First-principles data

compound & space group & case & functional & remark & result & measured \\
\hline
HfSi$_2$O$_6$ & No. 21 & - & GGA-PBE & - & conduction-band effective mass 0.58 m₀ & - \\
Ta3Al5 & Pmmm & - & r²SCAN & - & volume per atom 16.1 Å^3/atom & - \\
CuAl & No. 187 & uniaxial [0001] strain of -2.25%, laterally clamped & PET-OMAD-S (machine-learned potential) & without LO-TO splitting & highest optical phonon frequency at Γ 329 cm⁻¹ & - \\
BaCaTi$_2$O$_6$ & No. 121 & - & GGA-PBEsol & - & computed electronic band gap 2.03 eV & - \\
TiZrO$_4$ & No. 166 & - & r²SCAN & - & computed electronic band gap 1.93 eV & TiZrO4 (alloy, Pbcn): band gap = 3.65 eV (diffuse reflectance at room temperature) \\
L21 MnCu$_2$Al & - & - & GGA-PBEsol & - & N(E) within ~0.2 eV of E$_F$ 0.340 states/eV per atom; average v$_F$ 7.345 10⁵ m/s; spin polarisation of the electronic states near the Fermi level -1.03 %; largest atomic spin magnetic moment 3.320 Bohr magnetons & ordered moment = 4 μB (Heusler, for Mn) \\
Ta3SnS6 & P63/mcm & -2% biaxial strain in the (0001) plane & GGA-PBE & - & volume per atom 20.8 Å^3/atom & - \\
Tb$_3$NiSi$_2$Ge & No. 62 & - & GGA-PBE & - & lattice constant a 12.58 angstrom; b-axis length 4.226 angstrom; lattice constant c 10.61 angstrom & - \\
antiperovskite Mn3GaC & Pm-3m & no spin & MS2 & - & N(E) within ~0.4 eV of E$_F$ 0.677 states/eV per atom & - \\
Cs$_2$SnGeBr$_3$Cl$_3$ & No. 47 & under biaxial strain of +3% in the (001) plane & PET-OMAD-S+D3(BJ) (machine-learned potential) & - & volume per atom 33.4 Å^3/atom & - \\
BeLa$_2$Sb$_2$Te & No. 187 & at p = 3 GPa & HSE06@PBE & - & computed electronic band gap 0.98 eV & - \\
hexagonal BaVSe3 & P63/mmc & +2% biaxial strain in the (0001) plane & GGA-PBEsol & - & N(E) within ~0.2 eV of E$_F$ 0.844 states/eV per atom; spin polarisation of the electronic states near the Fermi level 76.04 % & - \\